First-principles data

Formula & Case & Functional & Remark & Highest zone-center phonon frequency [cm-1] & lab value \\
\hline
orthorhombic CuSrO$_2$ & -3% biaxial strain in the (010) plane & PBEsol & without LO-TO splitting & 643 & unstrained CuSrO2 (Cmcm): highest zone-centre phonon 580 cm⁻¹ (single crystal, polarized far-infrared reflectivity fit) \\